Simulation summary

* In₂GaAs₃ in Imm2, in the In₂GaP₃ lattice: DFT-PBEsol lowest q = 0 optical phonon frequency ν_opt (minus sign if imaginary) 36.53 cm-1
* YBa₂Cu₃O₇ in Pmmm, [100] axis strained uniaxially by +2%: WC (remark: doubtful) DOS within ~0.4 eV of E_F 0.351 states/eV per atom
* ScInSnSiO7 in P1: MACE-MPA-0 (machine-learned potential) shear modulus (VRH average) 41.51 GPa, Hill-averaged Young's modulus 110.1 GPa, Poisson's ratio (Hill) 0.326, isotropic aggregate V_P 5.855 km/s, speed of sound (shear waves, polycrystal) 2.976 km/s, Debye temperature from elastic constants 417.2 K
* Sb2Te3, sheet: HSEsol electron affinity 4.5 eV
* HfTi₃O₈ in P2/m: PBE+U (remark: doubtful) average electron effective mass 0.85 mₑ
* 4H-SiC in P63mc, +0.8% biaxial strain in the (11-20) plane: GFN1-xTB (tight binding) computed band-gap energy 2.4 eV; vs experiment: unstrained SiC (4H, P63mc): band gap 3.3 eV (indirect)
* diopside (calcium magnesium disilicate) in C2/c, ε_biax = +2% in the (001) plane: DFT-r2SCAN atomic volume 11 Å^3/atom; vs experiment: unstrained CaMgSi2O6 (C2/c): volume 10.93 Å³/atom (10 K, diffraction)
* gallium(III) nitride, ε_biax = -2% in the (0001) plane: DFT-PBE (remark: without LO-TO splitting) highest optical phonon frequency at Γ 674 cm-1; vs experiment: unstrained GaN (P63mc): highest zone-centre phonon 692 cm⁻¹ (300 K, inelastic x-ray scattering)
* MoPO5 in P4/n: DFT-PBEsol net spin moment 0.1 μB/atom
* GaSBr in Pmmn: DFT-HSE06 computed band-gap energy 2.4 eV
* GaAl₄P₅ in R3m: DFT-PBE average electron effective mass 0.34 mₑ
* Sc₆GaN₇ in Immm, ε_biax = +0.5% in the (100) plane: PET-MAD-S 1.6 (machine-learned potential) E(ε) − E(0) 0.805 meV atom⁻¹, mean in-plane normal stress in the tension-positive convention 2.317 GPa